Computed values

Within PBEsol, the (11-20) surface of Be3CdS3Se (space group R3m) (3.6 Å film) is found to have a conduction band minimum below the vacuum level of 3.25 eV.

Within r2SCAN, TiGeSi (space group C2/c) (remark: doubtful: it includes the strain energy of another functional's geometry) is found to have an E_form of -0.44 eV/atom.

the (10-10) Ti3Ta3Ru4Cu2 surface (space group P-3m1) (11.4 Å thick film) was studied in PBEsol, where its E_vac − EF equals 4.02 eV.

Within PBEsol, the (110) chalcopyrite LiGaSe2 surface (10.4 Å thick film) is found to have an ionization energy of 6.03 eV.

A 2D form of ZrSeTe (space group P3m1) (number of layers: 2) was studied in LDA, where its D(E) averaged from about 0.2 eV below to about 0.2 eV above EF equals 0.265 states/eV per atom.

the (100) MoGeSi surface (space group I4mm) (4.9 Å thick film) was studied in PBE, where its E_vac − EF equals 4.78 eV.

zinc blende CdSe (space group F-43m) was studied in PBEsol, where its V/N equals 28.0 Å^3/atom. Experiment gives CdSe (P63mc) a volume of 28.05 Å³/atom (diffraction).

The (11-20) surface of SnGe3 (space group R3m) (6.3 Å film, hydrogen-capped) was studied in PBEsol, where its computed bandgap energy equals 0.99 eV.